Calculated properties

monoclinic tungsten diphosphide; HISS; calculated energy band gap: 0.00 eV [observed: WP2 (Cmc21): band gap 0 eV (a metal, no gap)]
TaPd3 (Pmmn); WC; calculated energy band gap: 0.00 eV
Mg3Zn4O7 (R3m), +2% (0001) biaxial strain; HISS; calculated energy band gap: 3.84 eV
Cd6SeTe5 (Pmm2); r2SCAN0; calculated energy band gap: 2.29 eV
Cs2SrCdCl6 (Fm-3m), -1.6% (110) biaxial strain; DD-PBE0; calculated energy band gap: 7.45 eV
Hf2PdSi2 (Immm); HISS; calculated energy band gap: 0.00 eV
TaNbV3 (Cm), at 6 GPa; HSE06 hybrid DFT; calculated energy band gap: 0.00 eV
Al7N2P4As (R3m); r2SCAN+D3(BJ)-ATM (remark: doubtful: the gap is so narrow that the bands may be crossed or inverted); calculated energy band gap: 0.13 eV
Ti2TaVC4 (P2/m); HSE06 hybrid DFT; calculated energy band gap: 0.00 eV
Al3NPAs (P3m1), at 8 GPa; r2SCAN0; calculated energy band gap: 1.23 eV
SrNa2SiTe4 (I222), using the SrAg2SiTe4 cell parameters; HSE06 hybrid DFT; calculated energy band gap: 1.61 eV
In4AlPAs4 (Imm2), at 3 GPa; HSE06 hybrid DFT; calculated energy band gap: 1.21 eV